Simulation summary

When bismuth on the tin site (BiSn) in tetragonal Ag2MnSnS4 in No. 82 (1/4 substitution) is calculated with HSE06, the theoretical widest gap near the Fermi level is 0.853 eV, the theoretical gap between filled and empty levels is 0.479 eV, the net spin moment of the cell is 1 μB and the largest spin moment on one atom is 4.419 μB. In the lab, undoped Ag2MnSnS4 (monoclinic) shows a band gap of 2.0 eV.
When a neutral indium antisite on the scandium site (InSc) (site 2 of 2) in monoclinic Sc2InN3 in No. 15 (supercell of 36 atoms) is calculated with rev-vdW-DF2, the theoretical widest gap near the Fermi level is 1.540 eV and the theoretical gap between filled and empty levels is 1.540 eV.
We ran HSE06 on bismuth on the silicon site (BiSi) in tetragonal Ag2ZnSiTe4 in No. 82 (1/5 substitution) and found that its theoretical widest gap near the Fermi level is 0.891 eV, its theoretical gap between filled and empty levels is 0.568 eV, its net spin moment of the cell is 1 μB and its largest spin moment on one atom is 0.122 μB.
When fluorine on the oxygen site (FO) (4-fold site) in monoclinic Ba2LaSbO6 in No. 12 (1/24 substitution) is calculated with HSE06, the theoretical widest gap near the Fermi level is 3.725 eV and the theoretical gap between filled and empty levels is 0.000 eV.
When monoclinic ZrO2 is calculated with PBEsol, the theoretical widest gap near the Fermi level is 3.573 eV and the theoretical gap between filled and empty levels is 3.573 eV. In the lab, it shows a band gap of 5.5 eV.
When a sheet of SnPt3S2Se6 is calculated with HSEsol+SOC, the theoretical widest gap near the Fermi level is 1.675 eV and the theoretical gap between filled and empty levels is 1.675 eV.
We ran HSE06 on monoclinic Ge5S2Se2Te in No. 8 and found that its theoretical widest gap near the Fermi level is 0.407 eV and its theoretical gap between filled and empty levels is 0.407 eV.
When a neutral Cl-on-N antisite in Ca2NCl in P63/mmc (32-atom cell) is calculated with HSE06, the theoretical widest gap near the Fermi level is 2.993 eV and the theoretical gap between filled and empty levels is 0.000 eV.
We ran HSE06 on copper on the manganese site (CuMn) in orthorhombic Rb2MnSe2 in No. 72 (1/6 substitution) (remark: not the ground state) and found that its theoretical widest gap near the Fermi level is 1.928 eV, its theoretical gap between filled and empty levels is 0.587 eV, its net spin moment of the cell is 24 μB and its largest spin moment on one atom is 4.517 μB.
When Cs3RhF6 in R-3 is calculated with HSE06, the theoretical widest gap near the Fermi level is 4.728 eV and the theoretical gap between filled and empty levels is 4.728 eV.
When Al8P6AsSb in Amm2 is calculated with GW (G₀W₀@PBE), the theoretical widest gap near the Fermi level is 1.520 eV and the theoretical gap between filled and empty levels is 1.520 eV.
When orthorhombic Ta2O5 in No. 59 is calculated with HSE06, the theoretical widest gap near the Fermi level is 3.862 eV and the theoretical gap between filled and empty levels is 3.862 eV. In the lab, Ta2O5 (phase not stated) shows a band gap of 4.0 eV.
When molybdenum on the calcium site (MoCa) in monoclinic CaAl2O4 in No. 11 (1/4 substitution) is calculated with r²SCAN, the theoretical widest gap near the Fermi level is 2.285 eV and the theoretical gap between filled and empty levels is 2.285 eV.
When Ca substituting for Mg (site 1 of 3) in Mg5Zn2O7 in Immm (20% Ca) is calculated with mBEEF, the theoretical widest gap near the Fermi level is 3.530 eV and the theoretical gap between filled and empty levels is 3.530 eV.
When Au substituting for Zn in ZnGaAlS4 in I-4 (1 in 5) is calculated with HSE06, the theoretical widest gap near the Fermi level is 2.376 eV, the theoretical gap between filled and empty levels is 0.724 eV, the net spin moment of the cell is 1 μB and the largest spin moment on one atom is 0.303 μB.
We ran r²SCAN on a two-dimensional (2D) nanosheet of MgSb2F8 and found that its theoretical widest gap near the Fermi level is 5.994 eV and its theoretical gap between filled and empty levels is 5.994 eV.
We ran HSE06 on lead on the tin site (PbSn) in orthorhombic KSn2I5 in No. 69 (1/8 substitution) (remark: doubtful: the cells may differ in a second way, such as a distortion that only some of them made, so their differences needn't come from the stated change) and found that its theoretical widest gap near the Fermi level is 2.307 eV and its theoretical gap between filled and empty levels is 2.307 eV.
When monoclinic Bi2Se3O10 in No. 15 is calculated with DD-r²SCANH, the theoretical widest gap near the Fermi level is 6.241 eV and the theoretical gap between filled and empty levels is 6.241 eV.
We ran HSEsol on Na substituting for Ca in Ca2Nb2O7 in Fd-3m (1 in 8) and found that its theoretical widest gap near the Fermi level is 2.256 eV, its theoretical gap between filled and empty levels is 1.047 eV, its net spin moment of the cell is 1 μB and its largest spin moment on one atom is 0.462 μB. When undoped Ca2Nb2O7 (phase not stated) is measured, the band gap is 4.3 eV (powder).
We ran HSE06 on mercury on the gallium site (HgGa) (next to 2 P and 2 Sb) in monoclinic In3Ga2P3Sb2 in No. 8 (1/6 substitution) and found that its theoretical widest gap near the Fermi level is 0.229 eV and its theoretical gap between filled and empty levels is 0.000 eV.
When monoclinic CaGa4O7 in No. 15 is calculated with HISS, the theoretical widest gap near the Fermi level is 5.494 eV and the theoretical gap between filled and empty levels is 5.494 eV.
When anatase TiO2 is calculated with GFN1-xTB (tight binding), the theoretical widest gap near the Fermi level is 1.719 eV and the theoretical gap between filled and empty levels is 1.719 eV. Experimentally, it has a band gap of 3.3 eV (anatase, approximate value).
When gold on the tungsten site (AuW) in tetragonal WO3 in No. 130 (1/8 substitution) is calculated with PBEsol, the theoretical widest gap near the Fermi level is 0.410 eV and the theoretical gap between filled and empty levels is 0.000 eV. When undoped WO3 (phase not stated) is measured, the band gap is 2.8 eV (indirect, approximate).
When carbon on the selenium site (CSe) in β-InSe (1/16 substitution) is calculated with RS-DDH (remark: doubtful), the theoretical widest gap near the Fermi level is 0.744 eV. In the lab, InSe (P63/mmc) shows a band gap of 1.34 eV (as the energy of the lowest free exciton, at 17 K, by optical absorption, on a single crystal).
When cubic BAs in No. 216 is calculated with AM05, the theoretical widest gap near the Fermi level is 1.119 eV and the theoretical gap between filled and empty levels is 1.119 eV. Measurements on it find a band gap of 1.83 eV (zincblende, single crystal, UV-Vis transmission).
When trigonal Mg3CdZn4O8 in No. 156 is calculated with DD-RSH-CAM, the theoretical widest gap near the Fermi level is 3.596 eV and the theoretical gap between filled and empty levels is 3.596 eV.
We ran HSE06+D3(BJ) on In substituting for Cd in CdAt2 in C2/m (1 in 12) and found that its theoretical widest gap near the Fermi level is 1.313 eV and its theoretical gap between filled and empty levels is 0.000 eV.
When a neutral selenium vacancy (VSe) (site 1 of 5) in triclinic WMo3S3Se5 in No. 1 (supercell of 24 atoms) is calculated with GFN1-xTB (tight binding) (remark: doubtful: it relaxed to a cell whose proportions differ from the given one's by over 8%), the theoretical widest gap near the Fermi level is 0.419 eV and the theoretical gap between filled and empty levels is 0.419 eV.
We ran PBEsol on neutral lithium in an interstitial position (Li_{i}) in rhombohedral Al2S3 in No. 148 (supercell of 70 atoms) and found that its theoretical widest gap near the Fermi level is 2.112 eV and its theoretical gap between filled and empty levels is 0.000 eV. When undoped Al2S3 (P61) is measured, the band gap is 4.1 eV.
When hexagonal GaTe in P63/mmc is calculated with HSE12s+SOC, the theoretical widest gap near the Fermi level is 0.761 eV and the theoretical gap between filled and empty levels is 0.761 eV. When GaTe (P63/mmc) is measured, the smallest direct gap is 1.45 eV (film, optical transmission).
When triclinic Cd3Hg3Se2Te4 in No. 1 is calculated with HSE06, the theoretical widest gap near the Fermi level is 0.835 eV and the theoretical gap between filled and empty levels is 0.835 eV.
When orthorhombic SrCaZnAs2 in No. 36 is calculated with r²SCAN, the theoretical widest gap near the Fermi level is 1.096 eV and the theoretical gap between filled and empty levels is 1.096 eV.